Calculated properties

Within GGA-PBEsol, HfSn2 in P6222, no. 180 is found to have a theoretical band gap of 0.00 eV.
HfZrNb2O8 in P-4m2, no. 115 (ε_biax = +3% in the (001) plane) was studied in WC, where its theoretical band gap equals 0.00 eV.
Within r²SCAN, TiSiO4 in P2, no. 3 (uniaxially strained by +0.8% along [010]) is found to have a theoretical band gap of 4.47 eV.
SnHfSiO6 in P2 was studied in HSE06@PBE, where its theoretical band gap equals 5.12 eV.
Within GGA-PBE, Al3GaP2As2 in Fmm2, no. 42 is found to have a theoretical band gap of 1.29 eV.
Within r²SCAN, Ga7P4As3 in R3 (+1% biaxial strain in the (0001) plane) is found to have a theoretical band gap of 1.51 eV.
In the lab, TiTe2 (P-3m1) shows a band gap of 0 eV (metallic, no gap). 1T-TiTe2 in P-3m1 was studied in HSE, where its theoretical band gap equals 0.00 eV.
Pb2ZrTiO6 in Pmm2, no. 25 (ε_biax = +1% in the (001) plane) was studied in DFT-LDA, where its theoretical band gap equals 2.25 eV.
Na2TaNbO6 in P4/mmm, no. 123 was studied in GGA-PBE, where its theoretical band gap equals 1.91 eV.
Mg2ZnO3 in I4/mmm, no. 139 (+1.5% biaxial strain parallel to (001), zero out-of-plane strain) was studied in HSE, where its theoretical band gap equals 4.12 eV.
Mg2CdHg3O6 in R3, no. 146 (ε_biax = +2% in the (0001) plane) was studied in GGA-PBEsol, where its theoretical band gap equals 0.00 eV.
ErPt2Si2 in I4/mmm, no. 139 was studied in r²SCAN+D3(BJ)-ATM, where its theoretical band gap equals 0.00 eV.
ordered TlCl0.5I0.5 in Amm2, no. 38 (ε_biax = -2.4% in the (001) plane) was studied in TPSS, where its theoretical band gap equals 1.66 eV.
Within PBE+D3, an ultrathin sheet of SnMgO2 (uniaxial strain εxx = -1.5%, x ∥ shortest lattice vector) is found to have a theoretical band gap of 2.75 eV.
ordered Sc0.5In0.5N in P4/mmm, no. 123 was studied in HSE, where its theoretical band gap equals 1.66 eV.
Within HSE06@PBE, GeSi2N4 in Pm, no. 6 (uniaxial [010] strain of +3%, laterally clamped) is found to have a theoretical band gap of 4.72 eV.
Cd2SSe in Pmn21 (+3.6% shear strain between [100] and [010]) was studied in PBE0, where its theoretical band gap equals 2.39 eV.
Within revPBE, Zr3Cu in Pm-3m, no. 221 (uniaxially strained by -0.5% along [111]) is found to have a theoretical band gap of 0.00 eV.
Experiment gives unstrained GeTe (R3m) an optical gap of 0.8 eV (crystalline, approximate absorption edge, probably Burstein-shifted above the true gap). Within GGA-PBEsol, rhombohedral GeTe (uniaxial [0001] strain of +2.4%, laterally clamped) is found to have a theoretical band gap of 0.43 eV.
Experimentally, Bi2O3 (α, monoclinic, P21/c) has a band gap of 2.8 eV. Bi2O3 in Fd-3m was studied in HSE06@PBE, where its theoretical band gap equals 3.88 eV.
MgFBr in P63/mmc, no. 194 was studied in GGA-PBEsol, where its theoretical band gap equals 3.85 eV.
AgBiO2 in Pmc21 was studied in HSE06@PBE, where its theoretical band gap equals 1.62 eV.
Within PW91, Mg6SnSb in Amm2, no. 38 is found to have a theoretical band gap of 0.00 eV.
Within GGA-PBEsol, Si8C5Ge3 in Cm, no. 8 (uniaxially strained by +2.4% along [001]) is found to have a theoretical band gap of 0.00 eV.